Simulation summary

In the lab, unstrained BaNb2O6 (C2221) shows a band gap of 3.84 eV (powder, diffuse reflectance). Calculations on barium metaniobate [C2/m, monoclinic] (-1.6% uniaxial strain along [001]) with GW (G0W0 from r²SCAN) yield a computed minimum direct band gap of 5.574 eV.
Experimentally, Li2GeO3 (Cmc21) has a static permittivity of 6.36 (powder, Hakki-Coleman microwave resonator). Calculations on Li2GeO3 [P212121] with PBEsol yield a low-frequency dielectric constant of 8.2.
Calculations on Na3Sr3AsSb2 [P-62m] with HSE06 yield a computed energy band gap of 1.61 eV.
With HSE06, we obtain for InGa$_{4}$P$_{2}$As$_{3}$ [R3m, rhombohedral] (+1.2% biaxial strain in the (0001) plane) a lattice parameter a of 4.066 Å, a length of lattice vector c of 49.02 Å, a density ρ of 4.830 g/cm³, an average nearest-neighbor distance ⟨d$_{NN}$⟩ of 2.431 Å, a shortest As–neighbor distance in the first coordination shell of 2.460 Å and a maximum first-shell bond length around arsenic of 2.639 Å.
In the lab, CdSiAs2 (I-42d) shows a formation enthalpy of -74.5 kJ/mol. Calculations on cadmium silicon arsenide [P$\bar{4}$m2, tetragonal] with r2SCAN yield a ΔE$_{f}$ of -0.10 eV/atom.
With PET-MAD-S 1.6 (machine-learned potential), we obtain for GaB2P3 [Imm2] a cell volume per atom of 14.1 Å³ per atom.
With HSE06+D3(BJ), we obtain for Sn$_{3}$S$_{5}$Se [P31m, trigonal] (-1.5% biaxial strain in the (0001) plane) a computed energy band gap of 2.10 eV.
With BLYP, we obtain for In$_{4}$GaAl$_{3}$P$_{8}$ [P$\bar{4}$m2, tetragonal] an average electron effective mass of 0.09 m_0.
With HSE06+D3(BJ), we obtain for 2H-tantalum(IV) sulfide (+3% biaxial strain in the (0001) plane) a frequency of the lowest Γ-point optical mode (negative values denote imaginary frequencies) of 34.44 cm⁻¹.
Calculations on Zr$_{2}$AuCd [P4mm, tetragonal] with PBEsol (remark: without LO-TO splitting) yield a highest-frequency Γ mode without LO–TO splitting of 209 cm⁻¹.
With r2SCAN, we obtain for CaMgPd$_{6}$ [P4/mmm, tetragonal] a room-temperature resistivity of 13.1 μΩ cm.
With r²SCAN+D3(BJ)-ATM+SOC, we obtain for Al2In2N2PAs [P1] a cell volume per atom of 17.4 Å³ per atom.
Calculations on TiAuB [P$\bar{3}$m1, trigonal] with MACE-MPA-0 (machine-learned potential) yield a frequency of the lowest Γ-point optical mode (negative values denote imaginary frequencies) of 39.17 cm⁻¹.
Calculations on CsTiO6I [P312] (-3% biaxial strain in the (0001) plane) with r²SCAN+D3(BJ) (remark: without LO-TO splitting) yield a highest-frequency Γ mode without LO–TO splitting of 725 cm⁻¹.
Calculations on Li$_{2}$HgSiSe$_{4}$ [I$\bar{4}$, tetragonal] with PBEsol (remark: without LO-TO splitting) yield a highest-frequency Γ mode without LO–TO splitting of 404 cm⁻¹.
With PBEsol, we obtain for KLiZnTe$_{2}$ [Cm, monoclinic] (remark: doubtful) an orientationally averaged electronic relative permittivity ε$_{r}$,∞ of 6.317 and a polarization-averaged long-wavelength refractive index of 2.513.
Calculations on AgLiHgSiS$_{4}$ [I$\bar{4}$, tetragonal] with SevenNet-l3i5 (machine-learned potential) yield a frequency of the lowest Γ-point optical mode (negative values denote imaginary frequencies) of 35.42 cm⁻¹.
Calculations on TaCo4Al5 [P4/mmm] with SevenNet-0 (machine-learned potential) yield a Voigt–Reuss–Hill shear modulus of 55.55 GPa, a Young's modulus (Voigt–Reuss–Hill average) of 152.8 GPa, an elastic stiffness constant C$_{11}$ of 243.3 GPa, an elastic stiffness constant C$_{12}$ of 181.5 GPa, an elastic stiffness constant C$_{13}$ of 184.1 GPa and an elastic stiffness constant C$_{33}$ of 251.7 GPa.
With r2SCAN, we obtain for HfTiN$_{2}$S [I4mm, tetragonal] (+1% biaxial strain in the (001) plane, other dimensions held) a frequency of the lowest Γ-point optical mode (negative values denote imaginary frequencies) of 72.35 cm⁻¹.
With PET-MAD-S 1.6 (machine-learned potential), we obtain for LaBN2 [R-3m] (-0.75% biaxial strain in the (10-10) plane) an E$_{strain}$ of 0.998 meV/atom and an avg. in-plane stress (+ = tension) of -1.373 GPa.
With r2SCAN, we obtain for MgCdPt$_{2}$In$_{2}$ [P$\bar{4}$m2, tetragonal] (remark: without LO-TO splitting) a highest-frequency Γ mode without LO–TO splitting of 242 cm⁻¹.
With HSE06, we obtain for Rb$_{3}$NaH$_{4}$Po$_{4}$ [Imm2, orthorhombic] a ΔE$_{f}$ of -0.51 eV/atom.
Calculations on PtNiSi$_{2}$ [Pmc2$_{1}$, orthorhombic] with r²SCAN+SOC yield an electronic DOS in a window of about ±0.2 eV centered on the Fermi energy of 0.222 states/eV per atom.
Calculations on Hf$_{3}$Ti$_{2}$In [Cmmm, orthorhombic] with LDA yield a ΔE$_{f}$ of -0.11 eV/atom.
With PBEsol+DMFT, we obtain for Sr2Zn3NiSi4N2 [C222] a long-time d-shell moment in the paramagnet (maximum over sites) of 0.027 μB, a max. instantaneous d moment of 0.959 μB and an effective mass enhancement of 1.050.
Calculations on ZrWCoSi$_{2}$ [I$\bar{4}$m2, tetragonal] (-3% biaxial strain in the (110) plane) with SevenNet-l3i5 (machine-learned potential) yield an E$_{strain}$ of 25.60 meV/atom and an avg. in-plane stress (+ = tension) of -8.876 GPa.
Calculations on Ga$_{4}$NP$_{2}$As [R3m, rhombohedral] with SevenNet-l3i5 (machine-learned potential) yield a cell volume per atom of 19.1 Å³ per atom.
Calculations on NaScS$_{2}$O$_{8}$ [P$\bar{3}$m1, trigonal] with PBEsol (remark: doubtful) yield a hole effective mass (harmonic mean over directions) of 3.740 m_0.
With PET-OMat-S (machine-learned potential), we obtain for NaAgCdS$_{2}$ [P3m1, trigonal] a ΔE$_{f}$ of -0.61 eV/atom.
Calculations on MgTa2O6 [P42/mnm] (-1.5% biaxial strain in the (001) plane) with PBEsol yield an E$_{strain}$ of 5.537 meV/atom and an avg. in-plane stress (+ = tension) of -5.270 GPa.
Calculations on Zn$_{3}$Si [Pmmm, orthorhombic] (on the lattice of Cu3Si) with LDA yield an electronic DOS in a window of about ±0.2 eV centered on the Fermi energy of 0.264 states/eV per atom, an average electron speed at the Fermi level of 13.69 10⁵ m/s, a Drude plasma energy ħω_p averaged over directions of 12.09 eV and a direction-averaged resistivity scaling figure of merit (ρ$_{0λ}$) of 5.564 10⁻¹⁶ Ω m².
With HISS, we obtain for La$_{2}$NiZn [Amm2, orthorhombic] (remark: without LO-TO splitting) a highest-frequency Γ mode without LO–TO splitting of 183 cm⁻¹.